DFT results

With PBE, we obtain for tetragonal perovskite lead(II) titanate ((001)-plane biaxial strain: +1.5%, cell clamped out of plane) (remark: doubtful: it relaxed to a cell whose proportions differ from the given one's by over 8%) an electron band mass of 1.04 m0.

Calculations on t-zirconium(IV) oxide (uniaxial [110] strain of +3%) with MACE-MPA-0 (machine-learned potential) yield a V/N of 12 Å³/atom. Measurements on unstrained ZrO2 (P42/nmc) find a volume of 11.13 Å³/atom (diffraction).

Calculations on GeSi in P6₃/mmc (uniaxial [112̄0] strain of -2.4%) with Tersoff (force field) yield a V/N of 21 Å³/atom.

Calculations on gallium monosulfide in P6̄m2 with PBE0 yield a calculated energy band gap of 3.0 eV. When GaS (P63/mmc) is measured, the band gap is 2.5 eV.

Calculations on AlGa₂N₄Sc in P3m1 with PBE yield a calculated lowest direct bandgap of 2.643 eV.

With PBEsol, we obtain for LuLa4Sc3Si4 in C2/m (+1% uniaxial strain along [001]) a V/N of 25 Å³/atom.

With HSE06, we obtain for CrO₈V₃ in Cmmm ((001)-plane biaxial strain: +1.5%, cell clamped out of plane) a net spin moment of 0.4 μ_B/atom.

With PBEsol, we obtain for Ge₂PbSi in P4̄m2 a V/N of 26 Å³/atom.